Calculated properties

Crystal  Space group  System  Functional  Volume [Å³/atom]  experiment
NaAlSiO4  I-4, No. 82  -  r²SCAN  13.3  NaAlSiO4 (P32): volume 13.44 Å³/atom (300 K, diffraction)
Cu2ZnTiS2Se2  Fmm2  -  r²SCAN+SOC  20.3  -
NbRuIr2  P4/mmm  -  GGA-PBEsol  14.5  -
La2GaAl2Sn  Amm2, No. 38  -  GGA-PBEsol  24.8  -
ordered Ba0.5Sr0.5F2  P4/mmm, No. 123  -  MS1  18.3  -
BaInPdCd  R3m, No. 160  -  MACE-MPA-0 (machine-learned potential)  29.6  -
Cu2GaBTe4  I-4, No. 82  -  SevenNet-l3i5+D3(BJ) (machine-learned potential)  24.1  -
Sr3Ca3GeO8  C2/m, No. 12  -1.5% (001) biaxial strain  PET-OMat-S+D3(BJ) (machine-learned potential)  15.1  -
ordered Sn0.25Ge0.25Si0.5O2  Immm, No. 71  -  MS2  9.2  -
Ta2Nb2Pt  Cm, No. 8  ε_[010] = +2.4%, uniaxial  BEEF-vdW  17.8  -
BaAg2O2  I4_1/amd, No. 141  -  r²SCAN+rVV10  18.1  -
Zr4RhIn  P4/mmm, No. 123  -  HSE06  21.0  -
Hf2Au3Ag  P4mm, No. 99  -  r²SCAN  18.4  -
Sc2TiN3  P-3m1, No. 164  -  PET-OMat-S (machine-learned potential)  10.8  -
GaAlS3  Cc  -  GGA-PBEsol  21.3  -
Cd5ZnSe3STe2  Cm, No. 8  -  Stillinger-Weber (force field)  28.3  -